Computed values

Task: estimate the GFN1-xTB (tight binding) result for bismuth monotelluride (P-3m1) (biaxially strained by -1.5% in the (0001) plane).
Answer: cell volume per atom 30.7 Å³ per atom
Measurements on unstrained BiTe (P-3m1) find a volume of 33.89 Å³/atom (diffraction).

Task: estimate the rev-vdW-DF2 result for β-lithium aluminide (Fd-3m).
Answer: theoretical band gap 0.00 eV
In the lab, it shows a band gap of 0 eV (NaTl type, metallic, no gap).

Task: estimate the r2SCAN+D3(BJ)-ATM result for Cs4BiTaCl12 (R-3m) (biaxially strained by -0.5% in the (0001) plane) (remark: doubtful: the result may have an error that comes from the set-up or the analysis).
Answer: m_e* 3.80 m0

Task: estimate the PBE result for ZrTi5 (P-6m2).
Answer: theoretical band gap 0.00 eV